Calculated properties

fluorite-type CoSi2 / LDA (VWN) / density of states within about 0.2 eV of the Fermi level 0.339 states/eV per atom / mean Fermi velocity 7.546 10⁵ m/s
HfNbC2 (P4/mmm) / PET-MAD-S 1.6 (machine-learned potential) (remark: without LO-TO splitting) / highest zone-center phonon frequency 615 cm⁻¹
MnMg2In (Fm-3m) / r²SCAN / net magnetic moment 1.1 μB per atom
CaMnSi3O8 (Pc) / PBE+U / net magnetic moment 0.4 μB per atom
H2YGaO4 (Pm), biaxial ε∥ = -2%, (001) plane / GGA-PBE / volume 10 Å³ per atom
Ba2TiVS6 (P-3m1), -1% biaxial strain in the (0001) plane / GGA-PBE / volume 22 Å³ per atom
intermetallic CoW3 (Fm-3m) / MACE-MPA-0 (machine-learned potential) / formation energy 0.2 eV per atom
AgTlTeO3 (Iba2), shear strain of +3.38% between the [100] and [010] directions / r²SCAN / hole mass (harmonic mean over directions) 4.009 m_e
Ga2AlSb3 (gallium aluminum antimonide) (Imm2), pressure: 4.5 GPa / PET-MAD-S 1.6+D3(BJ) (machine-learned potential) (remark: without LO-TO splitting) / highest zone-center phonon frequency 351 cm⁻¹
CaPd2P2 (calcium palladium phosphide) (I4/mmm), biaxial ε∥ = +2%, (001) plane / PET-OMat-S (machine-learned potential) / volume 17 Å³ per atom
Pb2CuWO6 (lead copper tungsten oxide) (I4/m) / GGA-PBE / density of states within about 0.2 eV of the Fermi level 0.295 states/eV per atom
W2Mo2S3Se5 (P3m1), pressure: 2 GPa / PBE+D3(BJ) (remark: doubtful) / mean electronic relative permittivity 13.80
LiMnO2 (lithium manganese oxide) (P2/c), pressure: 2 GPa / PBE+U / net magnetic moment 0.0 μB per atom
Sc2Sb4Te9, 2D sheet / r²SCAN / ionization potential 5.2 eV
intermetallic RhCo (P-6m2) / MACE-MPA-0 (machine-learned potential) / shear modulus (Hill average) 116.7 GPa / Young's modulus (Hill average) 298.7 GPa / elastic constant C11 406.7 GPa / elastic constant C12 157.3 GPa / elastic constant C13 125.9 GPa / elastic constant C33 406.1 GPa
Be3MgO4 (beryllium magnesium oxide) (I-42m) / r²SCAN / theoretical smallest direct gap 6.697 eV
LiBO2 (P21/c), -0.75% uniaxial strain along [001] / GGA-PBEsol (remark: doubtful) / hole mass (harmonic mean over directions) 2.137 m_e
SnSi4C5 (P3m1), +2% uniaxial strain along [0001], other dimensions held / GFN1-xTB (tight binding) / theoretical band gap 1.7 eV
MgCo6Si6 (P6/mmm) / GGA-PBEsol / density 6.032 g/cm³ / mean distance to the nearest neighbour 2.339 Å / lattice constant a 4.845 Å / lattice constant c 7.400 Å / mean distance from the Si site to its first shell of neighbours 2.390 Å
Ta2NbGe6 (tantalum niobium germanide) (C222) / GGA-PBE / lattice constant a 5.000 Å / lattice constant b 8.659 Å / lattice constant c 6.813 Å / density 10.03 g/cm³ / mean distance to the nearest neighbour 2.684 Å
PbGe3 (lead germanide) (P-4m2) / DFT-LDA / density of states within about 0.2 eV of the Fermi level 0.120 states/eV per atom
Bi2O2Te (I4/mmm), on the lattice of Bi2O2Se / GGA-PBEsol / shear modulus (Hill average) 52.81 GPa / Young's modulus (Hill average) 138.0 GPa / elastic constant C11 190.6 GPa / elastic constant C12 118.2 GPa / elastic constant C13 83.06 GPa / elastic constant C33 144.0 GPa
Zr2Si3O10 (C2) / r²SCAN / mean electron effective mass 0.94 electron masses
Pb3SSeTe (P3m1) / r²SCAN / shear modulus (Hill average) 28.42 GPa / Young's modulus (Hill average) 71.58 GPa / elastic constant C11 85.90 GPa / elastic constant C12 26.60 GPa / elastic constant C13 37.52 GPa
TaNbSe2S2I4, 2D sheet, +1.5% in-plane uniaxial strain perpendicular to the shortest lattice vector / HSE06@PBE / theoretical smallest direct gap 2.261 eV
sellaite (MgF2), under uniaxial strain of -1.5% in the [100] direction / GGA-PBEsol / volume 11 Å³ per atom [experiment: unstrained MgF2 (P42/mnm): volume = 10.73 Å³/atom (diffraction)]
PtNi3Si4 (platinum nickel silicide) (Pm), pressure: 5 GPa / GGA-PBE / lattice constant a 5.231 Å / lattice constant b 3.408 Å / lattice constant c 5.687 Å / density 7.919 g/cm³ / mean distance to the nearest neighbour 2.305 Å / shortest distance from Pt to its first shell of neighbours 2.374 Å
In2TeS (R-3m), pressure: 0.5 GPa / GGA-PBEsol / density of states within about 0.2 eV of the Fermi level 0.463 states/eV per atom / mean Fermi velocity 7.638 10⁵ m/s
Cd2Hg2SSeTe2 (Pmm2) / Stillinger-Weber (force field) (remark: without LO-TO splitting) / highest zone-center phonon frequency 336 cm⁻¹
HfSiO4 (I-4m2) / GW (G0W0 from PBE) / theoretical smallest direct gap 6.239 eV
PdNi3Si4 (palladium nickel silicide) (Pm), +3.6% strain along the [001] axis, no transverse cell relaxation / r²SCAN / density of states within about 0.2 eV of the Fermi level 0.317 states/eV per atom / uniaxial stress, positive in tension 8.431 GPa
LiPbSi (lithium lead silicide) (P6_3/mmc) / GGA-PBE / volume 22 Å³ per atom